Calculated properties

| compound | space group | system | method | volume [Å³/atom] | measured |
|---|---|---|---|---|---|
| zirconium orthogermanate | Cmmm | - | r²SCAN | 11 | ZrGeO4 (I41/a): volume = 10.41 Å³/atom (diffraction) |
| AuGaLa | Imm2 | - | PET-OMat-S (machine-learned potential) | 24 | - |
| CNZr2 | P63/mmc | - | r²SCAN | 13 | - |
| YCu | P63/mmc | - | HSE | 23 | - |
| MgHgS2 | P3m1 | +1.5% uniaxial strain along [1-100] | HSE | 24 | - |
| MnP-type palladium monosilicide | - | (100) biaxial strain, ε = -3.6% | r2SCAN-L | 15 | unstrained PdSi (Pnma): volume = 14.65 Å³/atom (diffraction) |
| FIRb | I4/mmm | - | r²SCAN | 30 | - |
| H3S2 | P1 | - | PBEsol+D3(BJ) | 12 | - |